Relaxed structures from a DFT study of interstitial Pd in BN (F-43m)

They can include metastable forms and reference structures, such as a clean host or a free molecule. Learned potentials proposed many of the starting structures, and made any amorphous part.

A periodic cell (B64N64Pd, charge +4), relaxed in HSE06 with forces of up to 0.24 eV/Å left:
129
Lattice="-7.2194 0 7.2194 0 7.2194 7.2194 -7.2194 7.2194 0" pbc="T T T"
B -1.75 1.763 0.012
B -3.364 3.377 0.243
B -3.543 1.725 1.841
B -9 7.213 1.793
B -5.194 3.397 2.006
N -2.671 2.688 2.704
N -4.487 4.503 2.68
N -6.292 6.283 2.656
N -8.096 8.106 2.688
B -3.565 0.034 3.559
B -5.378 1.788 3.619
B -7.212 3.616 3.62
B -3.554 3.592 3.626
B -8.992 5.439 3.579
B -5.405 5.403 3.603
B -7.199 7.202 3.58
B -8.991 9.009 3.594
B -5.421 8.98 3.57
N -4.486 2.709 4.493
N -6.301 4.506 4.495
N -2.685 4.506 4.499
N -8.095 6.311 4.486
N -4.499 6.301 4.492
N -9.895 8.126 4.488
N -6.309 8.087 4.483
N -8.109 9.906 4.492
B -10.569 5.727 5.175
B -5.67 10.574 5.192
B -5.38 0.093 5.36
B -7.202 1.82 5.41
B -3.577 1.825 5.396
B -8.977 3.606 5.429
B -5.394 3.612 5.408
B -1.805 3.593 5.39
B -7.192 5.409 5.405
B -3.599 5.403 5.405
B -0.001 5.405 5.403
B -5.404 7.189 5.4
B -8.957 7.253 5.375
B -7.246 8.948 5.373
B -3.602 8.973 5.416
N -6.298 2.712 6.304
N -8.1 4.509 6.309
N -4.496 4.506 6.303
N -6.301 6.304 6.304
N -2.694 6.304 6.305
N -9.872 6.36 6.304
N -8.111 8.102 6.304
N -4.501 8.1 6.312
N -11.692 8.158 6.293
N -6.362 9.848 6.304
N -9.909 9.924 6.3
N -8.118 11.708 6.307
B -7.229 0.057 7.215
B -5.392 1.831 7.209
B -7.189 3.607 7.217
B -3.599 3.608 7.207
B -8.967 5.41 7.21
B -5.397 5.403 7.209
B -1.813 5.404 7.208
B -12.528 6.022 7.232
B -7.201 7.195 7.209
B -3.593 7.191 7.214
B -10.738 7.328 7.209
B -9.034 9.002 7.21
B -5.409 8.954 7.215
B -7.375 10.646 7.162
N -5.687 11.988 7.522
N -8.095 2.697 8.117
N -9.881 4.505 8.137
N -6.299 4.507 8.114
N -8.103 6.31 8.115
N -4.495 6.305 8.114
N -13.516 8.136 8.114
N -9.886 8.149 8.122
N -6.305 8.1 8.118
N -2.676 8.095 8.116
N -11.714 9.929 8.114
N -8.172 9.856 8.122
N -6.648 11.588 8.116
N -9.916 11.722 8.114
N -8.112 13.533 8.098
N -11.58 6.484 8.154
N -4.465 9.856 8.168
B -5.403 3.604 9.008
B -10.771 5.429 9.035
B -7.196 5.406 9.014
B -8.997 7.219 9.024
B -5.397 7.195 9.015
B -12.612 7.278 9.048
B -14.419 9.021 9.017
B -10.816 9.035 9.021
B -7.221 8.986 9.012
B -9.05 10.811 9.024
B -10.816 12.626 9.008
B -8.96 3.588 9.051
B -7.311 12.652 9.069
N -8.101 4.507 9.92
N -9.897 6.313 9.929
N -6.298 6.308 9.923
N -11.715 8.127 9.93
N -8.105 8.115 9.931
N -4.488 8.107 9.92
N -13.525 9.916 9.912
N -9.928 9.927 9.936
N -6.304 9.926 9.908
N -11.721 11.728 9.92
N -8.145 11.72 9.941
N -9.904 13.534 9.909
B -7.237 3.586 10.784
B -9.001 5.41 10.83
B -5.397 5.407 10.793
B -10.812 7.21 10.831
B -7.202 7.215 10.822
B -9.015 9.02 10.832
B -10.842 10.822 10.798
N -8.098 6.31 11.734
N -9.913 8.113 11.732
N -6.3 8.15 11.702
N -11.744 9.883 11.708
N -8.111 9.931 11.728
N -13.548 11.718 11.708
N -9.935 11.739 11.749
N -11.706 13.579 11.695
B -9.012 7.209 12.633
Pd -11.599 11.604 13.387
N -8.108 8.127 13.528
N -13.521 13.671 13.476
N -9.888 9.89 13.552

A periodic cell (B64N64Pd, charge +3, net moment 1 μB), relaxed in DD-RSH-CAM with forces of up to 0.24 eV/Å left:
129
Lattice="-7.2194 0 7.2194 0 7.2194 7.2194 -7.2194 7.2194 0" pbc="T T T"
B -1.757 1.762 0.014
B -3.391 3.371 0.249
B -3.57 1.741 1.835
B -8.986 7.205 1.791
N -2.681 2.692 2.7
N -4.511 4.497 2.681
N -6.286 6.29 2.669
N -8.095 8.11 2.688
B -3.566 0.04 3.553
B -5.398 1.796 3.617
B -7.212 3.593 3.633
B -3.584 3.604 3.605
B -8.977 5.434 3.571
B -5.398 5.399 3.601
B -7.196 7.204 3.58
B -3.599 7.206 3.611
B -8.997 9.018 3.591
B -5.42 8.98 3.569
N -4.49 2.712 4.494
N -6.303 4.504 4.501
N -2.688 4.506 4.5
N -8.094 6.312 4.487
N -4.499 6.301 4.498
N -9.894 8.132 4.486
N -6.307 8.089 4.486
N -8.108 9.911 4.492
B -10.567 5.737 5.167
B -5.662 10.58 5.2
B -5.39 0.108 5.351
B -7.205 1.816 5.413
B -3.577 1.836 5.392
B -8.983 3.603 5.436
B -5.394 3.611 5.407
B -7.193 5.406 5.404
B -3.594 5.402 5.408
B -5.403 7.188 5.403
B -1.795 7.205 5.415
B -8.957 7.26 5.377
B -7.241 8.959 5.381
B -3.605 8.969 5.42
B -9.01 10.823 5.399
N -6.301 2.713 6.307
N -8.105 4.509 6.312
N -4.494 4.506 6.307
N -6.303 6.302 6.306
N -2.687 6.3 6.311
N -9.874 6.368 6.299
N -8.107 8.107 6.306
N -4.5 8.092 6.312
N -11.694 8.17 6.288
N -6.353 9.849 6.303
N -9.902 9.932 6.302
N -8.089 11.715 6.323
B -7.228 0.057 7.208
B -5.393 1.834 7.208
B -7.194 3.606 7.218
B -8.98 5.408 7.211
B -5.396 5.402 7.211
B -12.579 6.028 7.185
B -7.202 7.197 7.212
B -3.589 7.188 7.217
B -10.751 7.332 7.206
B -9.022 9.017 7.214
B -5.401 8.958 7.218
B -7.315 10.695 7.211
B -10.812 10.831 7.208
B -9.007 12.618 7.212
N -5.612 11.986 7.453
N -8.099 2.7 8.118
N -9.895 4.5 8.137
N -6.301 4.507 8.114
N -8.109 6.307 8.113
N -4.494 6.302 8.116
N -11.615 6.492 8.129
N -13.519 8.142 8.111
N -6.307 8.097 8.12
N -2.675 8.09 8.119
N -9.888 8.152 8.117
N -11.714 9.933 8.113
N -8.154 9.87 8.13
N -9.908 11.724 8.115
N -8.078 13.511 8.1
N -4.488 9.85 8.166
N -6.455 11.469 8.258
B -5.403 3.606 9.009
B -10.807 5.42 9.027
B -7.2 5.406 9.015
B -9.009 7.213 9.023
B -5.397 7.198 9.017
B -12.614 7.278 9.041
B -14.422 9.024 9.016
B -10.817 9.036 9.02
B -7.221 8.98 9.036
B -9.038 10.812 9.026
B -10.809 12.625 9.008
B -8.974 3.59 9.051
B -5.395 10.695 9.13
B -7.247 12.607 9.059
N -8.106 4.507 9.918
N -9.915 6.309 9.921
N -6.3 6.306 9.923
N -11.716 8.127 9.927
N -8.118 8.103 9.932
N -4.492 8.107 9.92
N -13.526 9.919 9.911
N -9.927 9.925 9.936
N -11.719 11.729 9.918
N -8.127 11.711 9.939
N -9.896 13.532 9.906
N -6.316 9.87 9.967
B -7.238 3.591 10.787
B -9.012 5.408 10.827
B -5.396 5.408 10.796
B -7.207 7.213 10.825
B -9.021 9.014 10.836
B -10.84 10.822 10.797
N -8.106 6.309 11.73
N -9.918 8.109 11.733
N -6.303 8.148 11.704
N -11.745 9.879 11.702
N -8.123 9.925 11.741
N -13.546 11.718 11.707
N -9.926 11.742 11.739
N -11.702 13.586 11.689
B -7.213 5.418 12.625
Pd -11.55 11.588 13.347
N -13.535 13.704 13.44
N -8.115 8.127 13.531
N -9.89 9.88 13.56

A periodic cell (B64N64Pd, charge +2), relaxed in DD-RSH-CAM with forces of up to 0.14 eV/Å left:
129
Lattice="-7.2194 0 7.2194 0 7.2194 7.2194 -7.2194 7.2194 0" pbc="T T T"
B -1.766 1.763 0.012
B -3.43 3.391 0.239
B -8.987 7.199 1.787
N -2.686 2.693 2.699
N -4.514 4.494 2.704
N -6.277 6.284 2.652
N -8.095 8.108 2.683
B -3.571 0.034 3.558
B -5.402 1.788 3.625
B -7.21 3.585 3.629
B -3.596 3.608 3.603
B -8.974 5.427 3.567
B -5.397 5.393 3.596
B -7.19 7.196 3.566
B -9.001 9.019 3.587
B -5.417 8.982 3.567
N -4.493 2.71 4.498
N -6.307 4.502 4.503
N -2.691 4.506 4.498
N -8.089 6.311 4.481
N -4.501 6.303 4.496
N -9.895 8.132 4.484
N -6.307 8.089 4.479
N -8.11 9.913 4.487
B -10.578 5.726 5.184
B -5.666 10.589 5.2
B -5.398 0.089 5.375
B -7.209 1.81 5.417
B -3.581 1.837 5.39
B -8.991 3.6 5.436
B -5.397 3.61 5.406
B -1.792 3.608 5.395
B -7.195 5.405 5.402
B -3.596 5.404 5.403
B -5.402 7.191 5.398
B -1.796 7.207 5.415
B -8.955 7.259 5.374
B -7.238 8.965 5.378
B -3.605 8.973 5.421
N -6.305 2.714 6.307
N -8.11 4.509 6.311
N -4.496 4.508 6.305
N -6.304 6.304 6.304
N -2.691 6.3 6.309
N -9.864 6.376 6.295
N -8.103 8.111 6.302
N -4.503 8.093 6.311
N -11.694 8.176 6.285
N -9.902 9.935 6.299
N -6.352 9.855 6.299
N -8.099 11.717 6.311
B -7.226 0.046 7.209
B -5.395 1.833 7.206
B -7.2 3.607 7.217
B -8.989 5.409 7.212
B -5.399 5.404 7.209
B -12.558 5.967 7.195
B -7.204 7.2 7.211
B -3.59 7.191 7.216
B -10.741 7.354 7.203
B -9.011 9.027 7.213
B -5.402 8.964 7.223
B -7.299 10.726 7.211
B -10.812 10.831 7.206
B -9.006 12.619 7.209
N -5.381 11.968 7.67
N -8.105 2.701 8.116
N -9.901 4.501 8.137
N -6.304 4.508 8.113
N -8.112 6.309 8.114
N -4.497 6.302 8.114
N -11.588 6.549 8.105
N -13.522 8.146 8.108
N -6.31 8.095 8.121
N -2.678 8.086 8.121
N -9.873 8.17 8.114
N -11.714 9.935 8.113
N -8.149 9.877 8.125
N -9.91 11.724 8.113
N -8.083 13.51 8.099
N -4.491 9.826 8.176
N -6.468 11.446 8.225
B -7.204 1.805 9.01
B -8.987 3.597 9.044
B -5.405 3.606 9.008
B -10.837 5.425 9.006
B -7.207 5.407 9.015
B -9.012 7.218 9.023
B -5.4 7.198 9.02
B -12.598 7.278 9.019
B -10.81 9.04 9.019
B -7.22 8.986 9.039
B -9.03 10.812 9.022
B -10.81 12.626 9.007
B -7.231 12.582 9.028
B -3.581 8.959 9.053
B -5.428 10.711 9.111
N -8.113 4.509 9.915
N -9.919 6.313 9.917
N -6.305 6.306 9.924
N -11.714 8.132 9.924
N -8.119 8.103 9.934
N -4.495 8.099 9.925
N -13.528 9.92 9.909
N -9.925 9.929 9.936
N -11.72 11.729 9.918
N -8.122 11.707 9.932
N -9.898 13.529 9.906
N -6.318 9.854 9.98
B -7.242 3.596 10.783
B -9.019 5.413 10.824
B -5.399 5.408 10.798
B -10.818 7.208 10.826
B -7.21 7.212 10.831
B -9.021 9.014 10.837
B -10.837 10.825 10.8
N -8.108 6.309 11.732
N -9.919 8.111 11.732
N -6.305 8.136 11.718
N -11.745 9.88 11.699
N -8.125 9.922 11.742
N -13.555 11.719 11.699
N -9.916 11.744 11.73
N -11.705 13.585 11.692
B -14.432 12.637 12.637
Pd -11.572 11.595 13.328
N -8.117 8.125 13.533
N -13.542 13.674 13.476
N -9.895 9.878 13.561

A periodic cell (B64N64Pd, charge +1, net moment 1 μB), relaxed in DD-RSH-CAM with forces of up to 0.11 eV/Å left:
129
Lattice="-7.2194 0 7.2194 0 7.2194 7.2194 -7.2194 7.2194 0" pbc="T T T"
B -0.003 1.792 1.794
B -1.805 3.593 1.788
B -3.617 5.398 1.801
B -5.422 7.21 1.788
N -2.711 2.745 2.645
N -6.269 6.304 2.645
N -4.507 4.508 2.685
N -8.126 8.108 2.687
B -1.86 1.859 3.554
B -3.617 3.618 3.588
B -5.397 5.397 3.589
B -7.156 7.155 3.553
N -7.835 6.03 4.295
N -10.203 8.4 4.295
N -4.559 2.755 4.503
N -6.26 4.456 4.503
N -2.703 4.513 4.49
N -4.503 6.312 4.49
N -6.306 8.105 4.492
N -8.129 9.928 4.492
Pd -9.02 7.215 5.057
B -3.666 1.862 5.371
B -5.41 3.606 5.398
B -1.799 3.62 5.393
B -7.153 5.349 5.371
B -3.602 5.413 5.401
B -5.395 7.216 5.393
B -7.194 9.04 5.382
N -6.316 2.699 6.306
N -8.122 4.485 6.304
N -4.503 4.512 6.306
N -6.29 6.318 6.304
N -2.7 6.315 6.297
N -11.748 8.112 6.304
N -4.501 8.119 6.295
N -9.916 9.944 6.304
N -6.301 9.934 6.288
N -8.115 11.733 6.295
N -10.062 6.171 6.518
N -7.976 8.259 6.518
B -9.015 7.211 6.938
B -5.429 1.799 7.209
B -7.216 3.586 7.209
B -3.603 3.625 7.209
B -9.069 5.26 7.236
B -5.39 5.412 7.209
B -1.798 5.416 7.203
B -10.972 7.167 7.238
B -3.599 7.217 7.203
B -7.064 7.264 7.237
B -5.391 9.031 7.196
B -8.971 9.168 7.237
B -7.204 10.844 7.196
B -3.616 10.805 7.196
B -5.428 12.619 7.196
N -8.118 2.696 8.107
N -9.93 4.46 8.137
N -6.312 4.508 8.103
N -11.773 6.304 8.137
N -4.5 6.314 8.107
N -8.154 6.35 8.066
N -13.539 8.117 8.107
N -9.886 8.081 8.068
N -6.265 8.126 8.137
N -2.704 8.119 8.099
N -11.726 9.922 8.103
N -4.511 9.927 8.09
N -8.109 9.97 8.137
N -9.921 11.734 8.107
N -6.308 11.723 8.09
N -8.115 13.53 8.099
B -7.177 5.373 9.033
B -3.596 5.419 9.013
B -5.397 7.22 9.007
B -1.8 7.215 9.006
B -7.202 9.033 9.02
B -3.613 9.028 8.988
B -10.861 9.057 9.032
B -12.629 10.825 9.019
B -9.014 10.837 9.007
B -5.41 10.825 9
B -7.206 12.621 8.988
B -9.02 7.216 9.081
N -8.116 4.514 9.9
N -9.923 6.311 9.913
N -6.318 6.311 9.9
N -11.721 8.119 9.9
N -8.115 8.119 9.913
N -4.549 8.126 9.865
N -13.533 9.92 9.911
N -9.923 9.917 9.9
N -6.312 9.922 9.904
N -11.724 11.729 9.911
N -8.108 11.685 9.865
N -9.912 13.541 9.906
B -7.212 3.604 10.815
B -9.016 5.408 10.82
B -5.407 5.408 10.815
B -10.827 7.218 10.82
B -7.212 7.212 10.82
B -3.663 7.275 10.773
B -12.631 9.022 10.815
B -9.022 9.023 10.82
B -5.422 9.033 10.808
B -10.826 10.826 10.815
B -7.202 10.812 10.808
B -8.959 12.571 10.773
N -8.117 6.313 11.711
N -9.921 8.117 11.711
N -6.316 8.118 11.71
N -11.725 9.921 11.709
N -8.116 9.918 11.71
N -13.533 11.729 11.709
N -9.909 11.721 11.711
N -11.732 13.544 11.711
B -7.216 5.412 12.615
B -9.019 7.215 12.62
B -5.424 7.214 12.612
B -10.823 9.019 12.615
B -7.217 9.017 12.62
B -12.629 10.825 12.612
B -9.02 10.81 12.612
B -10.844 12.61 12.601
N -8.119 8.116 13.517
N -9.923 9.916 13.515
N -11.737 11.716 13.508
N -13.537 13.53 13.515
B -7.22 7.214 14.422
B -9.021 9.014 14.422

A periodic cell (B64N64Pd), relaxed in DD-RSH-CAM with forces of up to 0.11 eV/Å left:
129
Lattice="-7.2194 0 7.2194 0 7.2194 7.2194 -7.2194 7.2194 0" pbc="T T T"
B -1.785 1.782 0.003
B -0.11 0.054 0.07
B -3.542 3.501 0.052
B -5.749 5.573 0.322
B -1.829 0.004 1.826
B -3.607 1.826 1.782
B -1.793 3.612 1.821
B -3.625 5.405 1.818
B -5.437 7.255 1.849
N -2.699 2.717 2.706
N -4.521 4.51 2.706
N -6.341 6.321 2.725
N -8.122 8.131 2.715
B -3.557 0.068 3.502
B -3.605 3.62 3.601
B -5.424 5.414 3.612
B -1.805 5.413 3.613
B -7.229 7.225 3.62
B -3.613 7.211 3.607
B -9.009 9.037 3.612
B -5.412 9.013 3.6
N -4.509 2.727 4.487
N -6.323 4.508 4.505
N -2.711 4.514 4.509
N -8.122 6.309 4.508
N -4.518 6.313 4.508
N -9.906 8.137 4.497
N -6.32 8.12 4.512
N -8.117 9.933 4.515
B -5.259 0.319 5.083
B -3.575 1.849 5.394
B -5.416 3.613 5.406
B -1.816 3.6 5.418
B -7.218 5.406 5.414
B -3.613 5.413 5.413
B -9.012 7.205 5.404
B -5.417 7.217 5.413
B -1.808 7.215 5.419
B -7.217 9.026 5.413
B -3.588 8.993 5.409
B -0.089 5.397 5.485
B -10.511 5.083 5.568
N -6.32 2.708 6.307
N -8.104 4.489 6.319
N -4.517 4.51 6.311
N -9.843 6.263 6.341
N -6.32 6.313 6.311
N -2.714 6.313 6.318
N -8.125 8.117 6.308
N -4.51 8.116 6.312
N -11.706 8.209 6.261
N -9.926 9.933 6.308
N -6.307 9.921 6.315
N -8.177 11.687 6.33
B -5.426 1.818 7.205
B -7.211 3.601 7.225
B -3.619 3.607 7.216
B -5.417 5.413 7.217
B -1.837 5.409 7.243
B -10.85 7.201 7.201
B -7.223 7.217 7.211
B -3.61 7.22 7.221
B -9.037 9.011 7.207
B -5.411 9.023 7.216
B -7.243 10.807 7.218
B -8.983 5.393 7.254
N -8.114 2.708 8.129
N -9.914 4.499 8.14
N -6.317 4.511 8.117
N -8.117 6.31 8.12
N -4.517 6.32 8.114
N -13.551 8.143 8.134
N -9.946 8.103 8.101
N -6.327 8.126 8.101
N -2.707 8.123 8.121
N -11.74 9.925 8.115
N -8.14 9.907 8.113
N -4.508 9.913 8.129
N -9.947 11.722 8.124
N -11.787 6.344 8.206
N -6.377 11.675 8.193
N -8.203 13.549 8.191
B -7.218 1.821 9.037
B -5.418 3.612 9.025
B -7.231 5.418 9.013
B -3.614 5.419 9.023
B -9.038 7.207 9.012
B -5.421 7.242 8.994
B -10.842 9.012 9.011
B -7.233 9.017 9.009
B -9.04 10.816 9.017
B -5.418 10.818 9.03
B -7.288 12.635 9.077
N -4.502 8.192 9.846
N -8.118 4.517 9.93
N -9.933 6.31 9.922
N -6.362 6.331 9.87
N -11.74 8.123 9.93
N -8.142 8.114 9.907
N -13.534 9.932 9.93
N -9.934 9.909 9.906
N -6.33 9.935 9.906
N -11.733 11.741 9.918
N -8.142 11.72 9.934
N -9.918 13.542 9.91
B -5.433 5.486 10.742
B -7.243 7.217 10.806
B -9.032 9.008 10.816
B -5.415 9.077 10.762
B -14.432 10.838 10.837
B -10.832 10.805 10.806
B -7.225 10.824 10.824
B -9.019 12.632 10.817
N -11.81 13.806 11.374
N -8.129 6.317 11.74
N -9.923 8.103 11.721
N -6.374 8.194 11.672
N -11.717 9.871 11.684
N -8.114 9.907 11.718
N -13.537 11.732 11.73
N -9.854 11.673 11.673
B -7.232 9.03 12.632
B -12.562 10.741 12.616
B -8.973 10.761 12.635
Pd -12.172 13.095 13.097
N -8.137 8.131 13.54
N -9.857 9.846 13.547
N -11.458 11.373 13.452
N -13.894 13.46 13.805

A periodic cell (B64N64Pd, charge -1, net moment 1 μB), relaxed in DD-RSH-CAM with forces of up to 0.32 eV/Å left:
129
Lattice="-7.2194 0 7.2194 0 7.2194 7.2194 -7.2194 7.2194 0" pbc="T T T"
B -1.806 1.802 0.011
B -3.606 3.614 0.007
B -3.611 1.814 1.807
B -5.397 3.644 1.828
B -1.806 3.611 1.819
B -7.201 5.427 1.831
B -3.603 5.414 1.83
B -9.027 7.218 1.808
B -5.418 7.216 1.827
B -7.225 9.02 1.82
N -2.71 2.71 2.713
N -4.499 4.511 2.738
N -6.329 6.337 2.74
N -8.128 8.123 2.715
B -3.599 0.015 3.61
B -5.427 1.819 3.61
B -1.806 1.814 3.621
B -7.231 3.61 3.62
B -3.634 3.614 3.606
B -9.025 5.418 3.621
B -5.423 5.414 3.626
B -1.8 5.403 3.634
B -7.22 7.215 3.618
B -3.614 7.206 3.633
B -5.41 9.014 3.616
N -4.53 2.705 4.517
N -6.328 4.512 4.526
N -2.773 4.498 4.481
N -8.128 6.322 4.525
N -4.528 6.311 4.524
N -9.927 8.13 4.52
N -6.324 8.09 4.489
N -8.13 9.95 4.537
B -5.366 0.053 5.42
B -7.221 1.805 5.422
B -2.014 3.539 5.41
B -9.027 3.611 5.426
B -5.427 3.607 5.425
B -10.818 5.426 5.421
B -7.227 5.419 5.427
B -3.64 5.417 5.425
B -9.023 7.231 5.431
B -5.418 7.212 5.423
B -1.8 7.206 5.438
B -10.865 9.001 5.433
B -7.18 9.009 5.387
B -3.596 9.011 5.421
N -6.07 9.763 6.08
B -7.545 11.908 6.125
N -6.326 2.706 6.33
N -8.126 4.514 6.329
N -4.533 4.508 6.334
N -9.923 6.324 6.328
N -6.327 6.318 6.328
N -2.771 6.355 6.339
N -11.729 8.131 6.328
N -8.124 8.131 6.34
N -4.487 8.093 6.323
N -10.031 9.847 6.343
N -8.767 11.666 6.395
B -7.225 3.61 7.233
B -9.026 5.419 7.234
B -5.427 5.42 7.235
B -14.43 7.219 7.215
B -10.836 7.213 7.243
B -7.227 7.23 7.236
B -3.629 7.232 7.224
B -12.646 9.017 7.236
B -5.377 9.015 7.181
B -2.006 5.43 7.303
B -12.582 5.455 7.253
B -9.102 8.977 7.293
Pd -7.202 10.61 7.302
B -10.882 10.808 7.26
N -8.124 2.707 8.133
N -9.922 4.515 8.134
N -6.326 4.513 8.134
N -11.7 6.34 8.144
N -8.128 6.317 8.137
N -4.531 6.328 8.134
N -13.546 8.117 8.138
N -6.332 8.13 8.121
N -2.71 8.124 8.129
N -4.5 9.936 8.12
N -8.133 13.514 8.109
N -9.98 8.068 8.154
N -11.765 9.911 8.151
N -10.032 11.726 8.215
N -6.145 11.91 8.283
N -8.411 9.706 8.42
B -7.22 5.424 9.036
B -5.426 7.239 9.021
B -12.645 10.829 9.044
B -3.647 5.416 9.06
B -9.037 7.2 9.058
B -10.856 9.006 9.062
B -7.283 8.995 9.089
B -9.107 10.79 9.115
N -8.12 4.515 9.938
N -6.311 6.332 9.918
N -11.743 8.107 9.947
N -4.515 8.136 9.926
N -13.544 9.922 9.939
N -6.333 9.935 9.94
N -11.729 11.738 9.927
N -8.133 11.727 9.946
N -9.929 13.544 9.934
N -9.927 6.303 9.956
N -8.131 8.078 9.983
N -9.99 9.915 10.002
B -7.207 3.63 10.835
B -5.367 5.428 10.785
B -7.226 7.23 10.832
B -10.832 10.822 10.846
B -9.04 9.007 10.863
N -13.422 11.75 11.627
N -8.097 6.349 11.71
N -6.311 8.139 11.733
N -11.681 9.919 11.699
N -8.129 9.924 11.747
N -9.924 11.737 11.742
N -11.703 13.559 11.723
N -9.925 8.102 11.754
B -6.937 5.635 12.432
B -12.554 10.809 12.574
N -8.12 8.119 13.546
N -9.921 9.924 13.544
N -11.71 11.74 13.537
N -13.424 13.643 13.532

A periodic cell (B64N64Pd, charge -2), relaxed in DD-RSH-CAM with forces of up to 0.26 eV/Å left:
129
Lattice="-7.2194 0 7.2194 0 7.2194 7.2194 -7.2194 7.2194 0" pbc="T T T"
B -1.809 1.802 0.01
B -3.615 3.613 0.009
B -1.806 -0.001 1.806
B -3.618 1.817 1.804
B -1.81 3.611 1.82
B -5.405 3.66 1.823
B -7.191 5.428 1.828
B -3.605 5.419 1.833
B -5.416 7.217 1.832
B -7.225 9.019 1.822
N -2.712 2.71 2.712
N -4.489 4.513 2.748
N -8.13 8.123 2.715
N -6.331 6.352 2.755
B -3.6 0.011 3.61
B -5.429 1.824 3.605
B -1.806 1.815 3.622
B -3.63 3.619 3.609
B -9.023 5.408 3.618
B -5.421 5.42 3.625
B -1.802 5.405 3.635
B -7.219 7.217 3.623
B -3.614 7.208 3.633
B -5.416 9.01 3.625
N -4.529 2.706 4.516
N -6.326 4.512 4.525
N -2.769 4.5 4.481
N -8.13 6.315 4.524
N -4.525 6.312 4.526
N -9.928 8.126 4.518
N -6.331 8.084 4.487
N -8.137 9.945 4.534
B -5.368 0.055 5.421
B -7.222 1.805 5.42
B -2 3.542 5.418
B -9.03 3.607 5.424
B -5.425 3.608 5.423
B -10.826 5.416 5.425
B -7.226 5.416 5.425
B -3.635 5.417 5.424
B -9.023 7.222 5.432
B -5.421 7.216 5.422
B -1.802 7.207 5.436
B -10.862 9.004 5.433
B -7.191 9.011 5.412
B -3.605 9.009 5.423
N -6.101 9.72 6.089
B -7.521 11.936 6.129
N -6.326 2.705 6.33
N -8.127 4.51 6.329
N -4.531 4.506 6.333
N -9.927 6.316 6.328
N -6.326 6.314 6.327
N -2.771 6.357 6.338
N -11.727 8.134 6.326
N -8.131 8.11 6.335
N -4.487 8.089 6.325
N -10.027 9.848 6.339
N -8.758 11.674 6.385
B -7.226 3.608 7.233
B -9.03 5.417 7.235
B -5.425 5.418 7.233
B -14.43 7.219 7.216
B -10.833 7.215 7.245
B -7.229 7.226 7.233
B -3.629 7.231 7.221
B -12.644 9.016 7.236
B -5.405 9.018 7.182
B -1.998 5.422 7.298
B -12.588 5.457 7.271
B -9.077 8.974 7.288
Pd -7.198 10.715 7.328
B -10.873 10.804 7.256
N -8.125 2.706 8.133
N -9.925 4.514 8.136
N -6.326 4.509 8.134
N -8.13 6.313 8.137
N -4.529 6.322 8.133
N -11.69 6.352 8.142
N -13.545 8.119 8.139
N -9.981 8.066 8.146
N -6.332 8.119 8.122
N -2.712 8.126 8.128
N -11.763 9.909 8.149
N -4.506 9.938 8.121
N -8.135 13.523 8.11
N -10.027 11.72 8.21
N -6.109 11.967 8.333
N -8.389 9.676 8.385
B -7.222 5.421 9.036
B -5.429 7.234 9.017
B -12.645 10.824 9.045
B -9.038 7.205 9.056
B -10.849 9.003 9.058
B -7.279 8.998 9.063
B -9.076 10.773 9.087
B -10.862 12.627 9.057
N -8.122 4.514 9.938
N -6.311 6.327 9.918
N -11.741 8.111 9.948
N -4.517 8.133 9.924
N -13.546 9.92 9.941
N -6.332 9.937 9.938
N -11.729 11.732 9.926
N -8.13 11.723 9.946
N -9.928 13.539 9.932
N -9.925 6.306 9.956
N -8.127 8.079 9.98
N -9.981 9.912 9.993
B -5.37 5.419 10.789
B -7.23 7.233 10.828
B -14.432 10.844 10.842
B -10.833 10.814 10.846
B -7.229 10.828 10.834
B -9.038 9.005 10.855
N -13.43 11.746 11.63
N -8.101 6.358 11.701
N -6.311 8.142 11.73
N -11.689 9.917 11.706
N -8.129 9.922 11.745
N -9.927 11.731 11.742
N -11.705 13.554 11.723
N -9.925 8.104 11.753
B -6.941 5.652 12.417
B -12.589 10.789 12.605
N -8.121 8.121 13.544
N -9.925 9.923 13.544
N -11.718 11.735 13.543
N -13.425 13.653 13.531
